Simulation summary

compound & space group & theory & remark & volume [Å³/atom] & experimental value \\
\hline
rhombohedral Y2CSe & R-3m & DFT-r2SCAN & - & 20.2 & - \\
tetragonal Ru2Si3 & P-4c2 & DFT-r2SCAN & - & 13.8 & volume 13.47 Å³/atom (diffraction) \\
rhombohedral Cu3AgGe4P4S4 & R3m & DFT-r2SCAN & - & 19.4 & - \\
cubic RuPt7Al8 & Pm-3m & PET-OMat-S (machine-learned potential) & - & 14.5 & - \\
monoclinic WAlO4 & C2/m & DFT-PBEsol & - & 9.9 & volume 9.78 Å³/atom (diffraction) \\
MgHfBi & P4/nmm & DFT-r2SCAN & - & 23.9 & - \\
triclinic HgTeCl & P-1 & PET-OMAD-S+D3(BJ) (machine-learned potential) & - & 28.7 & - \\
rhombohedral CoPdPt2Se6 & R-3 & PET-OMat-S (machine-learned potential) & - & 20.9 & - \\
monoclinic ordered Ba2CdAs1.5P0.5 & Cm & DFT-HSE06 & - & 32.2 & - \\
cubic VMnAl2 & F-43m & DFT-PBEsol & - & 12.6 & - \\
orthorhombic ScPdSi & Pnma & DFT-r2SCAN & - & 16.5 & - \\
BaBi2O6 & P-31m & r²SCAN+D4 & - & 17.3 & - \\
rhombohedral ordered MgSe0.5Te0.5 & R-3m & DFT-PBEsol & - & 22.9 & - \\
cubic LaCrF6 & Fm-3m & r²SCAN+rVV10 & - & 18.9 & - \\
monoclinic Co3CuNi & Cm & r²SCAN+rVV10 & - & 10.8 & - \\
cubic Zn2SeO3 & Pn-3m & DFT (LDA) & - & 12.1 & - \\
orthorhombic LiCaSb & Pnma & WC & - & 24.0 & - \\
orthorhombic FeB & Cmcm & PET-OMat-S (machine-learned potential) & - & 8.0 & FeB (Pnma): volume 8.23 Å³/atom (300 K, diffraction) \\
tetragonal Ti2FePdSb2 & I-42d & DFT-PBEsol & - & 17.8 & - \\
tetragonal LaRuIrB2 & I-4m2 & r²SCAN+SOC & - & 15.8 & - \\
monoclinic ordered La2Te2.75S0.25 & C2 & DFT-r2SCAN & - & 40.9 & - \\
orthorhombic SrPdAg & Imma & PET-OMat-S (machine-learned potential) & - & 22.4 & - \\
ScHfZr5Ti & Amm2 & DFT-PBEsol & - & 21.7 & - \\
orthorhombic Fe2NiTe2 & Ibam & r²SCAN+D3(BJ) & - & 20.1 & - \\
tetragonal Ba2Ag2CoO2Se2 & I4/mmm & SevenNet-0 (machine-learned potential) & - & 20.6 & volume 19.85 Å³/atom (298 K, diffraction) \\
orthorhombic Ca3Ga2Ge2 & Immm & MACE-MPA-0 (machine-learned potential) & - & 24.3 & - \\
tetragonal RbAgC2 & P4/mmm & MACE-MPA-0 (machine-learned potential) & - & 27.1 & - \\
Li2AlGaSe4 & C2 & DFT-PBEsol & doubtful: it relaxed to a cell whose proportions differ from the given one's by over 8% & 23.2 & - \\
monoclinic Mo4ReS9Te & Cm & r²SCAN+D3(BJ) & - & 18.8 & - \\
monoclinic ordered LiAlSe0.5Te1.5 & C2 & DFT-PBEsol & - & 27.8 & - \\
monoclinic ordered Cd0.25Mg0.5Zn0.25S & C2 & DFT-PBEsol & - & 22.2 & - \\
LaAgS2O8 & P-3m1 & DFT-PBEsol & - & 14.7 & - \\